{"formula": "rhombohedral LaAlO₃", "sg": "R3̄c, no. 167", "xc": "DFT-PBEsol", "remark": "doubtful: it includes the strain energy of another functional's geometry", "formation energy [eV per atom]": -3.41, "observed": "formation enthalpy -3588 kJ/mol for La2Al2O6 (298 K)"}
{"formula": "tetragonal Pb₅STe₄", "sg": "I4/mmm, no. 139", "xc": "SCAN", "electron effective mass [electron masses]": 0.21}
{"formula": "WMoS2Se2", "sg": "P-6m2", "case": "-1% uniaxial strain along [1-100]", "xc": "PBE+D3(BJ)", "energy relative to the unstrained cell [meV/atom]": 1.224, "uniaxial stress, positive in tension [GPa]": -2.130}
{"formula": "Ag3MnI6O18", "sg": "P-1", "xc": "PBE+U", "formation energy [eV per atom]": -0.86}
{"formula": "orthorhombic BaSrZrSnO₆", "sg": "Pmmm, no. 47", "xc": "rigid-ion Morse (force field)", "bulk modulus [GPa]": 166}
{"formula": "cubic perovskite BaZrO₃", "case": "at 8 GPa, started as Pm-3m", "xc": "GW (G0W0 from PBE)", "calculated band gap [eV]": 4.78, "observed": "BaZrO3 (perovskite, Pm-3m) at ambient pressure: band gap 5.0 eV (powder, optical spectroscopy)"}
{"formula": "GeSSe", "case": "sheet, +3% biaxial strain in its plane", "xc": "PBE+D3(BJ)", "remark": "doubtful", "ionization energy [eV]": 6.31}
{"formula": "Bi₅SbTe₉", "case": "sheet, +0.5% biaxial strain in its plane", "xc": "HSEsol", "calculated band gap [eV]": 1.18}